Within r2SCAN+rVV10, C16H12BF4FeNO2 [P-1] is found to have a number of 2p electrons per fluorine atom in filled states of 5.6 and an occupied F 2p band centre relative to the VBM of -3.88 eV.

MnInSn2S5 [P21] was studied in r2SCAN+rVV10 shifted to the HSE06 gap, where its principal index of refraction at λ = 589 nm with vibration direction 17° from c equals 3.15, its refractive index at 589 nm in a direction 11° from the a axis equals 3.23 and its RI at 589 nm (along b) equals 3.26.

Within r2SCAN+rVV10, C5H10CuO6 [P21] is found to have an electric field gradient Vzz at Cu of -14.1 ×10²¹ V/m², an asymmetry parameter η of the Cu EFG tensor of 0.12, a magnitude of CQ(Cu) of 75.2 MHz and a max. NQR freq. (Cu) of 37.7 MHz.

Within DFT-r2SCAN, La2Ir5Ga2 [R-3m] is found to have an ε2 at 0.5 eV excluding the intraband (Drude) term of 101, an ε2 at 0.75 eV excluding the intraband (Drude) term of 68, an ε2 at 1 eV excluding the intraband (Drude) term of 51, an ε2 at 1.25 eV excluding the intraband (Drude) term of 48, an ε2 at 1.5 eV excluding the intraband (Drude) term of 39 and an ε2 at 2 eV excluding the intraband (Drude) term of 22.

Within DFT-r2SCAN, Ca3MgRh8 [R3m] is found to have an energy width ΔE of the hyperbolic window of 0.00 eV and a mean imaginary part of the interband dielectric function from 800 to 2500 nm of 55.

BaW4O12 [Im-3m] was studied in r2SCAN+U (remark: One compound that might be among its lowest competing phases, W8O21 (from the Materials Project, space group Pbam, with 116 atoms in its primitive cell), went uncalculated, so the energy above the hull may be too low), where its energy above hull (E_hull) equals 67 meV per atom.

Within DFT-r2SCAN, Ta4Sn [C2/m] is found to have an average QTAIM atomic volume of Ta of 18.0 Å³ and an average QTAIM atomic volume of Sn of 21.6 Å³.

Within DFT-r2SCAN, Mg6Pt [Cmcm] is found to have an energy width ΔE of the hyperbolic window of 0.00 eV and a mean imaginary part of the interband dielectric function from 800 to 2500 nm of 56.

Within r2SCAN+rVV10, α-stannous sulfide is found to have a DOS effective mass m*_DOS (holes) of 0.51 m_0, an effective density of states for holes at T = 300 K of 9.1e+18 cm⁻³ and an energy separation ΔE to the next valence band of 0.37 eV.

Y2B5 [C2/c] was studied in DFT-r2SCAN, where its reflectance at 450 nm equals 41 %, its reflectance at 550 nm equals 43 %, its reflectance at 633 nm equals 42 % and its reflectance at 650 nm equals 42 %.

CuAg9 [P4/mmm] was studied in DFT-r2SCAN (remark: metallic, and in good metals electrons carry most of the heat), where its B/G ratio equals 3.58, its longitudinal speed of sound equals 3.78 km/s, its transverse sound velocity equals 1.71 km/s, its average speed of sound equals 1.92 km/s, its ΘD equals 224 K and its κL,min equals 0.61 W/mK.

LaAuSnTe3 [Cmcm] was studied in r2SCAN+rVV10 shifted to the HSE06 gap, where its refractive index in the long-wavelength limit equals 3.88, its optical permittivity ε_opt equals 15.1, its optical constant n at 589 nm equals 4.96, its long-wavelength Δn equals 0.531, its birefringence (λ = 589 nm) equals 1.241 and its direct absorption edge (α = 1 μm⁻¹) equals 1.40 eV.

BaPdCuSb2 [P4/nmm] was studied in DFT-r2SCAN, where its ε2 at 0.5 eV excluding the intraband (Drude) term equals 53, its ε2 at 0.75 eV excluding the intraband (Drude) term equals 35, its ε2 at 1 eV excluding the intraband (Drude) term equals 19, its ε2 at 1.25 eV excluding the intraband (Drude) term equals 14, its ε2 at 1.5 eV excluding the intraband (Drude) term equals 8.2 and its ε2 at 2 eV excluding the intraband (Drude) term equals 6.4.

Within DFT-r2SCAN, Sr2Mn2OSe2F2 [I4/mmm] is found to have an electric field gradient Vzz at Sr of 2.51 ×10²¹ V/m², an asymmetry parameter η of the Sr EFG tensor of 0.00, a magnitude of CQ(Sr) of 18.5 MHz, a max. NQR freq. (Sr) of 3.09 MHz, an electric field gradient Vzz at Mn of -7.93 ×10²¹ V/m² and an asymmetry parameter η of the Mn EFG tensor of 0.03.

AgCuZnSnTe4 [I-4] was studied in r2SCAN+rVV10, where its bulk modulus equals 50 GPa.

Within r2SCAN+rVV10, Rb4CePa3S12 [Im-3m] is found to have a CIELAB lightness L* of 58, a CIELAB a* of -3, a CIE b* of 5 and a C* of 6.

Within DFT-r2SCAN, Y4GeAs2Se [P2/m] is found to have a partial DOS of Y 4d states at EF per eV and Y atom of 0.13, a partial DOS of Ge 4s states at EF per eV and Ge atom of 0.001, a partial DOS of Ge 4p states at EF per eV and Ge atom of 0.24, a partial DOS of As 4s states at EF per eV and As atom of 0.001, a partial DOS of As 4p states at EF per eV and As atom of 0.070 and a partial DOS of Se 4p states at EF per eV and Se atom of 0.020.

Within r2SCAN+rVV10, C2H12Cl4N4O2OsS2 [P-4] is found to have a second-order elastic constant C11 of 25.2 GPa, a second-order elastic constant C12 of 14.3 GPa, a second-order elastic constant C13 of 10.2 GPa, a second-order elastic constant C33 of 58.6 GPa, a second-order elastic constant C44 of 6.1 GPa and a second-order elastic constant C66 of 10.3 GPa.

Within DFT-r2SCAN, Rb3ScCr2S6 [C2/m] is found to have a distance between the nearest chromium and sulfur atoms of 2.48 Å, a distance between the nearest scandium and sulfur atoms of 2.59 Å and a distance between the nearest rubidium and sulfur atoms of 3.20 Å.

MoTe4Br [P-1] was studied in r2SCAN+rVV10, where its electron band mass equals 0.49 m_0.

Sr6BiSb2As [P21/c] was studied in r2SCAN+rVV10, where its volume equals 39.7 Å^3/atom.

Within DFT-r2SCAN, Ca2RhSnGe [C2/m] is found to have a 400–700 nm absorption cross section per volume of a sphere in water in the small-particle limit of 19 μm²/μm³ and a 700–1350 nm absorption cross section per volume of a sphere in water in the small-particle limit of 6.8 μm²/μm³.

Within DFT-r2SCAN, Ba3In2Sn7 [R-3m] is found to have a ⟨q_Bader⟩(Ba) of 1.22 e, a ⟨q_Bader⟩(In) of -0.05 e and a ⟨q_Bader⟩(Sn) of -0.51 e.

Eu2RhTiO6 [C2/m] was studied in DFT-HSE06, where its calculated energy band gap equals 0.00 eV.